We ran GAM on Al4N3P in Cm and found that its volume is 12.8 Å³ per atom.
When tetragonal NiAu2 in I4/mmm is calculated with PBEsol, the shear modulus (Hill average) is 36.83 GPa, the Young's modulus (Hill average) is 103.7 GPa, the elastic constant C11 is 219.1 GPa, the elastic constant C12 is 169.7 GPa, the elastic constant C13 is 178.7 GPa and the elastic constant C33 is 193.8 GPa.
We ran HSE06 on BaSrPt2Ge6 in Amm2 and found that its density of states within about 0.2 eV of the Fermi level is 0.287 states/eV per atom.
When rhombohedral RaSrSeTe in R3m (using the BaSrSeTe cell parameters) is calculated with PBEsol (remark: without LO-TO splitting), the highest zone-center phonon is 142 cm⁻¹.
We ran HSE06 on cubic Sc2ZnIn in Fm-3m and found that its lowest optical phonon at the zone centre (negative if imaginary) is 132.6 cm⁻¹.
We ran rVV10 on triclinic vanadium pentoxide in P-1 (uniaxially strained by -1% along [100]) and found that its energy relative to the unstrained cell is 0.120 meV/atom and its uniaxial stress, positive in tension is -0.310 GPa.
We ran SCAN on cubic CoNi3Si8 in Pm-3m (-2.25% [110] uniaxial strain, lateral dimensions fixed) and found that its calculated band gap is 0.00 eV.
We ran r2SCAN+D3(BJ) on tetragonal BiInO2S in P4mm (remark: doubtful) and found that its hole mass (harmonic mean over directions) is 1.099 m_e.
We ran HISS on orthorhombic Sc2ZrMg in Pmm2 and found that its calculated band gap is 0.00 eV.
We ran HSE06 on hexagonal LaNi3Cu2 in P6/mmm (+2.4% biaxial strain parallel to (0001), zero out-of-plane strain) and found that its calculated band gap is 0.00 eV. When unstrained LaNi3Cu2 (Haucke compound, P6/mmm) is measured, the band gap is 0 eV (a metal, no gap).
When monoclinic HfTi2O6 in Cm is calculated with HSE06+BSE, the binding energy of the lowest direct exciton is 0.661 eV and the refractive index at 589 nm with excitons is 2.386.
When tetragonal CaPdPtGa2 in I-4m2 (using the CaPdCuGa2 cell parameters) is calculated with PBEsol, the phonon-limited resistivity at 300 K is 22.1 μΩ cm.
We ran HSE06+D3 on hexagonal boron triiodide in P63/m (at p = 8 GPa) and found that its volume is 27.1 Å³ per atom. When BI3 (P63/m) at ambient pressure is measured, the volume is 38.48 Å³/atom (diffraction).
When tetragonal AuAg2Zn in P4/mmm is calculated with HSE06, the calculated band gap is 0.00 eV.
When trigonal potassium hexafluororuthenate(V) in P312 is calculated with SCAN, the largest spin moment on one atom is 2.187 μB.
When tetragonal Rb2NaNbO4 in I-42m is calculated with HSE06, the elastic constant C33 is 80.43 GPa, the elastic constant C44 is 2.64 GPa and the Poisson's ratio (Hill average) is 0.402.
We ran r²SCAN on tetragonal NaCa2SbO in P4/mmm and found that its volume is 21.3 Å³ per atom.
We ran WC on cubic TiNiCo4 in F-43m (remark: doubtful) and found that its density of states within about 0.2 eV of the Fermi level is 1.552 states/eV per atom, its spin polarisation near the Fermi level is -71.93 % and its largest spin moment on one atom is 1.418 μB.
When Sr2GeO4 in I4/mmm (+1% biaxial strain in the (001) plane) is calculated with r²SCAN, the strain normal to the (001) plane is -0.669 %.
When orthorhombic YLiSSe in Cmm2 is calculated with DD-r2SCANH, the calculated band gap is 3.42 eV.
When tetragonal Ag2Cu2InSn in I4mm (using the Pd2Cu2InSn cell parameters) is calculated with r²SCAN, the lowest optical phonon at the zone centre (negative if imaginary) is 67.90 cm⁻¹.
When monoclinic SnSTe in C2/m (ε_biax = -1.6% in the (100) plane) is calculated with rVV10, the volume is 29.0 Å³ per atom.
We ran r²SCAN on orthorhombic Sr2Au3Ga in Pmm2 and found that its lattice constant a is 4.074 Å, its lattice constant b is 4.619 Å, its lattice constant c is 8.067 Å, its density is 9.144 g/cm³ and its mean distance to the nearest neighbour is 2.844 Å.
We ran LDA on tetragonal K2NaPO4 in I-4 and found that its volume is 14.5 Å³ per atom.
We ran rev-vdW-DF2 on tetragonal yttrium dicarbide in I4/mmm and found that its density of states within about 0.2 eV of the Fermi level is 0.257 states/eV per atom and its mean Fermi velocity is 9.275 10⁵ m/s.
We ran r2SCAN+SOC on rhombohedral WTi2TaC4 in R3m (remark: doubtful: it includes the strain energy of another functional's geometry) and found that its formation energy is -0.70 eV per atom.
When rhombohedral Cd3ZnSTe3 in R3m is calculated with HSE06, the formation energy is -0.61 eV per atom.
We ran LDA on monoclinic In3GaSb4Se4 in Cm and found that its hole mass (harmonic mean over directions) is 0.700 m_e and its energy of mixing from InSbSe and GaSbSe in the Pm structure is 6.026 meV/atom.
When Ta4Au in Fmmm (-2% biaxial strain in the (010) plane) is calculated with HSE06, the volume is 17.5 Å³ per atom.
We ran r²SCAN on TaCrMn in Imma and found that its magnetic moment is 0.51 μB per atom.
We ran r2SCAN+rVV10 on SnSe in P21/m and found that its volume is 26.8 Å³ per atom. Experiment gives SnSe (Fm-3m) a volume of 27.27 Å³/atom (diffraction).
When fluorite-type cobalt disilicide (+2% biaxial strain parallel to (001), zero out-of-plane strain) is calculated with GFN1-xTB (tight binding), the energy relative to the unstrained cell is 11.87 meV/atom and the mean in-plane stress, positive in tension is 6.475 GPa.